Simulation summary

[DFT-PBEsol] MgAgAs-type ScAuSn (remark: without LO-TO splitting): highest optical phonon frequency at Γ = 208 cm^-1
[DFT-PBEsol] half-Heusler ScNiSb, 5 GPa (remark: without LO-TO splitting): highest optical phonon frequency at Γ = 266 cm^-1
[DFT-PBEsol] CaF2 (Fm-3m, #225), (111) plane strained biaxially by -1% (remark: without LO-TO splitting): highest optical phonon frequency at Γ = 326 cm^-1 [expt.: unstrained CaF2 (fluorite, Fm-3m): highest zone-centre phonon = 323 cm⁻¹ (single crystal, 300 K, Raman spectroscopy)]
[DFT-PBEsol] A-type Y2O3 (P-3m1, #164) (remark: without LO-TO splitting): highest optical phonon frequency at Γ = 504 cm^-1 [expt.: Y2O3 (Ia-3): highest zone-centre phonon = 592 cm⁻¹ (powder, Raman)]